SbGa3NAs3 in Pm was studied in PBEsol, where its volume equals 20.6 Å³/atom.

K2YBiTe4 in P2/m was studied in r2SCAN, where its volume equals 36.5 Å³/atom.

tetragonal NiCo₂Pt in P4/mmm was studied in SevenNet-l3i5 (machine-learned potential), where its volume equals 12.2 Å³/atom.

AlPt3 in Pm-3m was studied in rMS-RPBEl, where its volume equals 14.5 Å³/atom.

Within PET-OMat-S (machine-learned potential), tetragonal MgSO₄ in I-4 (uniaxial [001] strain of +0.5%) is found to have a volume of 17.8 Å³/atom. When unstrained MgSO4 (Pnma) is measured, the volume is 11.39 Å³/atom (300 K, diffraction).

Within vdW-DF-cx, rhombohedral Na₃MnH₆ in R-3 is found to have a volume of 10.9 Å³/atom.

Within r2SCAN+D3(BJ), trigonal Zr₃PtSe₈ in P-3m1 (under an applied pressure of 1.5 GPa) is found to have a volume of 23.4 Å³/atom.

Hg2STe in P-4m2 (+2% biaxial strain in the (001) plane) was studied in LDA, where its volume equals 29.3 Å³/atom.